DFT results

TiCoGe2 (P4/nmm), (100) surface, 5.5 Å film; HSE (remark: doubtful: it includes the strain energy of another functional's geometry); surface formation energy: 2.02 J/m^2
MgB (R-3m); vdW-DF3-opt1; density of states N(E) averaged over approximately E_F ± 0.2 eV: 0.227 states/eV per atom; average Fermi velocity: 7.002 10⁵ m/s
AlCaN3Si(100) (No. 4), film 4.9 angstroms in thickness; N12-SX; computed lowest direct band-gap energy E_dir: 2.778 eV; vs expt.: bulk AlCaN3Si (orthorhombic, Cmc21): band gap 4.91 eV
Cu2HgSiS4 (Pmn21), C substituting for S (site 1 of 3), 1 in 16; r²SCAN; substitution energy: 3.70 eV
Br2Cl6MoW (No. 44); r²SCAN+rVV10; heat of formation: -1.07 eV per atom
Pd2V3 (No. 139), substitutional tantalum impurity at the vanadium site (13-fold site), site fraction 1/15; PET-MAD-S 1.6 (machine-learned potential); substitution energy: 0.06 eV
CrNbSi(10-10) (No. 189), film 11.4 angstroms in thickness; GGA-PBEsol; density of states N(E) averaged over approximately E_F ± 0.2 eV: 0.678 states/eV per atom; near-E_F spin polarization: -4.44 %; largest single-site spin moment (m_max): 1.763 Bohr magnetons
ScSe (P-6m2); r²SCAN; atomic volume: 20.6 Å3/atom; vs expt.: ScSe (Fm-3m): volume 20.09 Å³/atom (diffraction)
GeInTe3 (No. 162); DFT-LDA (remark: doubtful: the gap is so narrow that the bands may be crossed or inverted); computed bandgap energy: 0.04 eV
Al3As3InP (No. 6), neutral phosphorus self-interstitial, pure-element reservoirs, 32-atom supercell; PET-OMat-S (machine-learned potential); energy of formation: 2.51 eV
Ag2CuInS4 (No. 82), neutral silver vacancy defect (site 2 of 2), periodic cell with 32 atoms; GGA-PBEsol; density of states N(E) averaged over approximately E_F ± 0.4 eV: 0.664 states/eV per atom
Cr2N2TiW(110) (No. 99), film 6.2 angstroms in thickness; PBEsol+DMFT; maximum long-time d-shell magnetic moment in the paramagnetic phase: 0.653 Bohr magnetons; largest equal-time local magnetic moment of any d shell: 2.229 Bohr magnetons; quasiparticle mass enhancement factor m*/m_b: 1.318
GeNi3PtSi3 (No. 146), substitutional aluminum impurity at the germanium site, site fraction 1/4; r²SCAN; lattice parameter a: 6.485 angstrom; cell length c: 8.125 angstrom; mean dopant-site bond length (CN = 13): 2.650 angstrom; change in cell volume per atom: -0.712 %
GeNi2Pd2Si (No. 99), substitutional gold impurity at the nickel site, site fraction 1/8; GGA-PBEsol; substitution energy: 1.77 eV
RuSeTe (No. 10); PBEsol+DMFT; maximum long-time d-shell magnetic moment in the paramagnetic phase: 0.019 Bohr magnetons; largest equal-time local magnetic moment of any d shell: 1.364 Bohr magnetons
Rh5V(010) (No. 65), film 5.6 angstroms in thickness; GGA-PBEsol; surface formation energy: 2.50 J/m^2